DFT results

Within N12, CaZrSi2O7 (space group C2) is found to have an orientationally averaged electronic relative permittivity εr,∞ of 3.252 and a polarization-averaged long-wavelength refractive index of 1.803. When it is measured, the refractive index is 1.736 (gittinsite, at 589 nm). Mg₅CaSe₆ (space group C2/m) (+0.5% equibiaxial strain in (100)) was studied in SevenNet-l3i5+D3(BJ) (machine-learned potential), where its elastic strain energy equals 0.385 meV/atom and its average in-plane stress (tensile positive) equals 0.581 GPa. Within DFT (r2SCAN), Li3PO4 (space group P-43m) is found to have an atomic volume of 15.2 A^3/atom. When Li3PO4 (Pnma) is measured, the volume is 9.89 Å³/atom (diffraction). Within DFT (PBEsol), K2MgSiTe4 (space group I-4) is found to have a frequency of the lowest Γ-point optical mode (negative values denote imaginary frequencies) of 28.98 cm⁻¹, an orientationally averaged electronic relative permittivity εr,∞ of 5.859 and a polarization-averaged long-wavelength refractive index of 2.421. Sr₂Ca₂Mg₂P₂BiSb (space group Cm) was studied in OFR2, where its calculated Eg equals 0.94 eV. Within PET-OMat-S (machine-learned potential), FeCr₃Mo₂ (space group R-3m) is found to have a frequency of the lowest Γ-point optical mode (negative values denote imaginary frequencies) of 133.2 cm⁻¹. InBSb2 (space group P-4m2) (-1.6% uniaxial strain along [001]) was studied in DFT (r2SCAN), where its electronic density of states near the Fermi level (within about 0.2 eV) equals 0.073 states/eV per atom, its elastic strain energy equals 1.776 meV/atom and its longitudinal stress in uniaxial tension (+) or compression (−) equals -1.369 GPa. MgAu2Al (space group P4/mmm) was studied in DFT (PBEsol) (remark: without LO-TO splitting), where its highest phonon wavenumber at q = 0 (without LO–TO splitting) equals 271 cm⁻¹. MgZnO2 (space group P3m1) (2 + 2 superlattice) was studied in hybrid DFT (HSE06), where its calculated Eg equals 3.34 eV. Experimentally, Mg0.5Zn0.5O (alloy) has a band gap of 4.5 eV (film). Al₃Pt (space group P6₃/mmc) was studied in r2SCAN+rVV10, where its electronic density of states near the Fermi level (within about 0.2 eV) equals 0.392 states/eV per atom. Within DFT (PBEsol), ZnRa₂TeO₆ (space group Fm-3m) is found to have an atomic volume of 14.0 A^3/atom. GaIn₃Sc₃N₇ (space group R3m) was studied in DFT (r2SCAN), where its lattice parameter a equals 3.208 Å, its lattice parameter c equals 54.80 Å, its density equals 6.601 g/cm3, its avg. NN distance rNN equals 2.249 Å, its shortest center-to-vertex distance in the Ga coordination polyhedron equals 2.186 Å and its longest Ga–neighbour distance in the first coordination sphere equals 2.188 Å. SrO2 (space group Cmcm) was studied in r2SCAN+D3(BJ), where its atomic volume equals 17.1 A^3/atom. As measured, SrO2 (I4/mmm) has a volume of 13.76 Å³/atom (diffraction). CsBrF₂ (space group R-3m) was studied in hybrid DFT (HSE06), where its formation energy per atom equals -1.84 eV per atom. PbSi₄C₂Ge₃ (space group Imm2) was studied in DFT (r2SCAN), where its electronic density of states near the Fermi level (within about 0.2 eV) equals 0.129 states/eV per atom. Within DFT (PBEsol), B8 MgTe (+1.5% equibiaxial strain in (11-20)) is found to have a calculated Eg of 0.81 eV. Measurements on unstrained MgTe (zincblende, F-43m) find a band gap of 3.4 eV (direct, low temperature).